r2SCAN+rVV10 run on AcFeN₂ in P4/nmm finished: ρ = 8.94 g/cm3, energy above the convex hull of competing phases = 142 meV atom⁻¹, cohesive energy per atom = 5.44 eV/atom, density of states at the Fermi level = 0.01 per eV per atom
r2SCAN+rVV10 run on CdGa₂Se₂S₂(100) surface in C2 finished: surface energy γ = 0.66 J m-2
LDA run on As2Te2S in R-3m finished: net spin moment = 0.00 Bohr magnetons per atom
the study of doping limits (r2SCAN, against HSE06's band edges) run on PbTi₂O₆ in C2/m finished: n-type doping limit below the CBM = -0.50 eV, Fermi-level limit for hole doping, measured upward from the top of the valence band = 1.30 eV
r2SCAN run on Pt₃Ge₄ in R3̄m, C at an interstitial site (remark: with the framework broken) finished: single-atom carbon binding energy in the host = -2.89 eV
r2SCAN+U+rVV10 run on Mn3PtO8 in R-3m (remark: the magnetic order is undecided) finished: net spin moment = 0.75 Bohr magnetons per atom
r2SCAN (on a learned potential's structures, which DFT didn't relax again where its forces were small, with any size correction from that potential's own relaxations) run on SrSmAl₃O₇ in Cmm2 (remark: here with no correction for the supercell's size) finished: interstitial H migration barrier along the lowest-energy path = 0.814 eV
r2SCAN run on CeMg₂Rh(130) surface in Cmcm finished: surface energy γ = 1.11 J m-2
HSE06 run on CsCu₃O₂ in P3̄m1 finished: volume per atom = 22.6 Å³ per atom; vs experiment: volume = 21.65 Å³/atom (diffraction)
HSE06 run on Ba₃ZnTiWO₉ in P6₃mc finished: net spin moment = 0.00 Bohr magnetons per atom
r2SCAN run on CaCu₂O₃ in Pmmn finished: volume per atom = 12.2 Å³ per atom
PBEsol run on YHf2B6 in P6/mmm, (10-13) surface finished: E_vac − EF = 3.80 eV
r2SCAN+U+rVV10 run on Sr₂MnCl₆ in P2₁/c finished: maximum on-site magnetic moment = 4.44 Bohr magnetons, net magnetization = 0.00 T, energy by which FM order is favored over the best competing order = -1 meV per magnetic atom
r2SCAN run on ZrTi₂O(021) surface in Cmmm (remark: on (021), next to Zr) finished: r2SCAN H₂* dissociation barrier = 0.08 eV
r2SCAN run on Cu3Au-type MnPd₃(111) surface (remark: on (111), next to Pd) finished: adsorption energy ΔE_ads of H₂ dissociated into neighboring fragments, calculated with r2SCAN = -0.90 eV
RPBE run on Ti₁₃Co₈Al₉(101̄1) surface in R3m finished: N adsorption energy (RPBE) = -2.48 eV